Calculated properties

hexagonal Fe6MgGe6 (No. 191) by r²SCAN → volume 14 Å³ per atom [experimental value: volume 13.76 Å³/atom (diffraction)]
Mg(OH)2 (Cmc21) by rev-vdW-DF2 → volume 8 Å³ per atom [experimental value: Mg(OH)2 (P-3m1): volume 8.20 Å³/atom (diffraction)]
tetragonal Fe2KP2 (No. 139), spin-restricted by r²SCAN → volume 18 Å³ per atom
orthorhombic HfLaN3 (No. 59) by r²SCAN → volume 15 Å³ per atom